EAM (force field) gives Fe3Co2Ni7 (Pmm2) (+1.2% biaxial strain in the (001) plane) a strain-induced change in total energy of 1.251 meV atom⁻¹ and an average in-plane normal stress (+ tensile, − compressive) of 1.437 GPa. GGA-PBEsol predicts that LuF3 (P-3m1) (at 12 GPa) has a minimum optical phonon frequency ω_min at the Γ point (imaginary modes negative) of 145.3 1/cm, an average electronic part of the relative permittivity of 2.484, a static refractive index n(0) averaged over directions of 1.576 and a birefringence Δn (ne − no) of 0.013. Measurements on LuF3 (Pnma) at ambient pressure find an electronic permittivity of 2.529 (along a, 295 K, polarized infrared reflectance) and a refractive index of 1.525 (at 589 nm). LDA gives SI (No. 41) a theoretical energy gap of 1.12 eV. PET-OMat-S (machine-learned potential) gives VWCr2N2 (P4mm) an elastic modulus C44 of 118.9 GPa, a ν (Hill average) of 0.277, an isotropic aggregate VP of 7.130 km/s, an isotropic aggregate VS of 3.962 km/s and a Debye temperature from elastic constants of 604.6 K. rSCAN gives ordered GaP0.25Sb0.5As0.25 (No. 6) (lattice parameters set to In4PSb2As values) a theoretical energy gap of 0.00 eV. r²SCAN gives GaAl2B3N6 (P3m1) (remark: without LO-TO splitting) a maximum zone-center phonon frequency (no LO-TO splitting) of 1228 1/cm. r2SCAN+D3(BJ) gives W3ReS4Se4 (P3m1) (-2% biaxial strain in the (0001) plane) a strain perpendicular to the (0001) plane of 1.337 %. GGA-PBEsol gives ScMn2Sb2 (P-3m1) (+1.2% biaxial strain in the (0001) plane) a mean density of states in a window of roughly ±0.2 eV centred on EF of 0.776 states/eV per atom, a maximum site-projected spin moment of 3.285 μ_B, a strain-induced change in total energy of 1.829 meV atom⁻¹ and an average in-plane normal stress (+ tensile, − compressive) of 1.326 GPa. GGA-PBE predicts that GeSb (Fm-3m) (+3% biaxial strain in the (001) plane) has a density of 6.218 g/cm³, a mean nearest-neighbour (NN) spacing of 2.888 Å, a smallest first-neighbour distance of germanium of 2.888 Å, a largest Ge–ligand distance in the first coordination shell of 2.998 Å and a strain perpendicular to the (001) plane of -0.770 %. GGA-PBEsol predicts that molybdenum monoboride (No. 141) (-1% [110] uniaxial strain) has a mean density of states in a window of roughly ±0.2 eV centred on EF of 0.329 states/eV per atom, a strain-induced change in total energy of 1.882 meV atom⁻¹ and a uniaxial stress (+ tensile, − compressive) of -5.955 GPa. non-SCC DFTB (tight binding) gives c-boron nitride (+2.4% strain along [110], no Poisson relaxation) a strain-induced change in total energy of 7.041 meV atom⁻¹ and a uniaxial stress (+ tensile, − compressive) of 14.20 GPa. GGA-PBE predicts that cadmium pyroarsenate (No. 12) (lattice parameters set to Mg2As2O7 values) has an electron band mass of 0.31 mₑ. PET-MAD-S 1.6 (machine-learned potential) predicts that HfNbAlC (No. 164) (+3% [0001] uniaxial strain) has a strain-induced change in total energy of 7.334 meV atom⁻¹ and a uniaxial stress (+ tensile, − compressive) of 4.896 GPa. PET-MAD-S 1.6+D3(BJ) (machine-learned potential) gives ordered MoS1.25Se0.75 (No. 8) (under biaxial strain of -3.6% in the (100) plane) a strain-induced change in total energy of 40.44 meV atom⁻¹ and an average in-plane normal stress (+ tensile, − compressive) of -9.809 GPa. GGA-PBE predicts that CsCl-type SiRu (No. 221) has an isotropic aggregate VP of 6.852 km/s, an isotropic aggregate VS of 3.562 km/s and a Debye temperature from elastic constants of 509.4 K. r2SCAN+rVV10 gives ordered Sn0.5Ge0.5S (No. 31) a volume of 22.6 Å3/atom. GFN1-xTB (tight binding) gives TaWMo2Se8 (No. 156) (ε_biax = +2% in the (0001) plane, all other strains zero) a mean density of states in a window of roughly ±0.4 eV centred on EF of 0.285 states/eV per atom, a strain-induced change in total energy of 8.178 meV atom⁻¹ and an average in-plane normal stress (+ tensile, − compressive) of 3.222 GPa. PET-MAD-S 1.6+D3(BJ) (machine-learned potential) gives monoclinic hafnium dioxide (ε_biax = +1.5% in the (001) plane, all other strains zero) a strain-induced change in total energy of 8.692 meV atom⁻¹ and an average in-plane normal stress (+ tensile, − compressive) of 7.836 GPa. GGA-PBE predicts that Au10SnBi (No. 5) (-1.6% [100] uniaxial strain) has a largest Sn–ligand distance in the first coordination shell of 3.030 Å and a mean lateral strain ε_lat of 0.819 %. r2SCAN+D3(BJ) gives tin (No. 221) (remark: doubtful) a mean density of states in a window of roughly ±0.2 eV centred on EF of 0.539 states/eV per atom. GGA-PBEsol predicts that ordered Cd0.75Zn0.25Se (No. 156) has a theoretical energy gap of 0.43 eV. PBE+D4 predicts that Ga7P4Sb3 (No. 8) (Cm configuration, 48% heteroatomic pairs) (remark: doubtful: it includes the strain energy of another functional's geometry) has a formation energy from the elements of -0.21 eV per atom. rev-vdW-DF2 gives VSnPtSe6 (No. 156) (+0.5% [11-20] uniaxial strain) an a-axis lattice constant of 3.718 Å, a c-axis length of 16.89 Å, a density of 6.860 g/cm³, a mean nearest-neighbour (NN) spacing of 2.595 Å, a smallest first-neighbour distance of vanadium of 2.550 Å and a largest V–ligand distance in the first coordination shell of 2.576 Å. GGA-PBEsol predicts that HfZrNb2O8 (Amm2) (-1% biaxial strain in the (001) plane) has a strain-induced change in total energy of 4.304 meV atom⁻¹ and an average in-plane normal stress (+ tensile, − compressive) of -6.223 GPa. r2SCAN+rVV10 predicts that CdSn3O4 (No. 25) (remark: doubtful: it includes the strain energy of another functional's geometry) has a formation energy from the elements of -1.33 eV per atom. r²SCAN predicts that ordered PbSe0.75S0.25 (No. 221) (remark: without LO-TO splitting) has a maximum zone-center phonon frequency (no LO-TO splitting) of 89 1/cm. GGA-PBE gives Sr2H3I (P-3m1) (+1% uniaxial strain along [1-100]) a static k value of 12.9. AM05 predicts that Li4SnCO6 (No. 5) (under 16 GPa pressure) has a volume of 9.0 Å3/atom. GGA-PBEsol gives Mg14AlSb (No. 187) a mean density of states in a window of roughly ±0.4 eV centred on EF of 0.408 states/eV per atom. GGA-PBEsol predicts that ordered InSb0.25As0.75 (No. 215) (remark: doubtful: the k-mesh, or the interpolation on it, may be too coarse) has an arithmetic mean of the Voigt and Reuss shear moduli of 16.58 GPa, a VRH-averaged elastic modulus E of 44.95 GPa, an elastic modulus C11 of 68.24 GPa, an elastic modulus C12 of 43.45 GPa, an elastic modulus C44 of 20.15 GPa and a ν (Hill average) of 0.355. PET-OMAD-S+D3(BJ) (machine-learned potential) predicts that Mg6ZnO7 (No. 166) (-1.6% [0001] uniaxial strain) has a strain-induced change in total energy of 2.459 meV atom⁻¹ and a uniaxial stress (+ tensile, − compressive) of -5.293 GPa. GGA-PBEsol predicts that MnPdPt3Ni3 (No. 99) has a formation energy from the elements of -0.10 eV per atom.